DFT results

We ran r²SCAN+rVV10 on CuSiS2Se in C2/m (+3.6% biaxial strain in (001), no Poisson relaxation) and found that its density of states within about 0.2 eV of the Fermi energy is 0.660 states/eV per atom.

When Mg6FeGe2 in P-62m is calculated with r²SCAN (remark: doubtful: the run may have ended in a false, metastable or unconverged electronic or spin state), the total magnetic moment per atom is 0.23 μ_B/atom.

When C28H26N4S4 in P-1 (at 3 GPa) is calculated with DFT-LDA, the volume per atom is 8.2 A^3/atom. When C28H26N4S4 (P-1) at ambient pressure is measured, the volume is 10.55 Å³/atom (133 K, diffraction).

When ZnMg3SeTe3 in P3m1 is calculated with HSE, the calculated electronic band gap is 2.43 eV.

We ran r²SCAN+D3(BJ) on C14H10N4O4 in P-1 (under uniaxial strain of -2.4% in the [100] direction) and found that its volume per atom is 10.0 A^3/atom. When unstrained C14H10N4O4 (P-1) is measured, the volume is 10.53 Å³/atom (298 K, diffraction).

When SnAuCo2 in P4/mmm is calculated with GGA-PBEsol, the density is 12.84 g cm⁻³, the average nearest-neighbour interatomic distance is 2.660 Å, the a is 3.995 Å, the cell length c is 3.513 Å and the average nearest-neighbor distance at the 12-coordinate Co site is 2.715 Å.

We ran GGA-PBEsol on H8Zn3P2O12 in P21/c and found that its volume per atom is 8.6 A^3/atom. In the lab, H8Zn3P2O12 (Pnma) shows a volume of 9.72 Å³/atom (diffraction).

We ran r²SCAN on V3Ru2 in P4/mmm (+1% biaxial strain in the (110) plane) and found that its density of states within about 0.2 eV of the Fermi energy is 1.088 states/eV per atom and its mean in-plane stress σ∥ (positive = tensile) is 3.838 GPa.

We ran GGA-PBEsol on ordered NaBr0.5I0.5 in Imma and found that its volume per atom is 29.4 A^3/atom.

We ran GGA-PBEsol on HgZn2S2Te in Cm (fixed Cd2HgS2Te cell) and found that its average nearest-neighbour interatomic distance is 2.529 Å and its average nearest-neighbor distance at the 4-coordinate Zn site is 2.573 Å.

We ran HSE on ordered ZnSe0.5Te0.5 in R3m (R3m chemical order, 12% hetero-pairs) and found that its density is 5.391 g cm⁻³, its average nearest-neighbour interatomic distance is 2.535 Å, its a is 4.190 Å and its cell length c is 82.01 Å.

When C6H4Br2O2S in Pc (-2% biaxial strain in the (001) plane) is calculated with rVV10 (remark: doubtful), the hole effective mass (harmonic mean over directions) is 3.865 mₑ.

When ZrPo in P63/mmc (+1.5% uniaxial strain along [1-100], other dimensions held) is calculated with MS1, the density of states within about 0.2 eV of the Fermi energy is 0.318 states/eV per atom, the strain energy Es is 1.959 meV atom⁻¹ and the uniaxial stress (tension positive) is 1.747 GPa.

We ran r²SCAN on Co3Ti4 in R-3 (remark: doubtful) and found that its volume per atom is 13.8 A^3/atom.

We ran r²SCAN on vanadium monoselenide in P63/mmc ((0001) plane strained biaxially by +2%) (remark: not the ground state) and found that its a is 3.865 Å, its cell length c is 6.111 Å, its density is 5.459 g cm⁻³, its average nearest-neighbour interatomic distance is 2.704 Å, its shortest V–neighbor distance in the first coordination shell is 2.704 Å and its longest V–neighbour distance in the first coordination sphere is 3.055 Å. In the lab, unstrained VSe (NiAs type (B8), P63/mmc) shows a = 3.59, c = 5.99 Å.

We ran SevenNet-0 (machine-learned potential) on FeCo3Zn4 in P4/mmm (+1.5% biaxial strain in the (001) plane) and found that its strain energy Es is 2.567 meV atom⁻¹ and its mean in-plane stress σ∥ (positive = tensile) is 2.048 GPa.

We ran CHGNet 0.3.0 (machine-learned potential) on PbNiNa2O4 in P2/m (remark: without LO-TO splitting) and found that its highest-frequency Γ mode without LO–TO splitting is 463 cm-1.

We ran r²SCAN on SnNi2Co2Si in Pmc21 and found that its density of states within about 0.4 eV of the Fermi energy is 0.516 states/eV per atom, its spin polarization near EF is -26.52 % and its largest atomic spin magnetic moment is 1.262 Bohr magnetons.

We ran SevenNet-0 (machine-learned potential) on Mn3Pd3PtFe in Pmm2 (remark: not the ground state; without LO-TO splitting) and found that its highest-frequency Γ mode without LO–TO splitting is 224 cm-1.

When AlIn2TiO6 in R3 (+2% biaxial strain in (0001), no Poisson relaxation) is calculated with DFT-LDA, the density of states within about 0.2 eV of the Fermi energy is 0.477 states/eV per atom, the spin polarization near EF is 87.64 % and the largest atomic spin magnetic moment is 0.640 Bohr magnetons.

When Ni7Cd in Fm-3m is calculated with GGA-PBEsol, the total magnetic moment per atom is 0.40 μ_B/atom.

We ran r²SCAN on In5Al2P5As2 in Imm2 and found that its ΔEf is -0.45 eV per atom.

We ran DFT-LDA on an atomically thin sheet of ordered In0.75Ga0.25Te and found that its EA is 4.41 eV.

When TaTiPtAl3 in P-3m1 (P-3m1 order with 25% unlike pairs) is calculated with GGA-PBEsol, the calculated electronic band gap is 0.00 eV.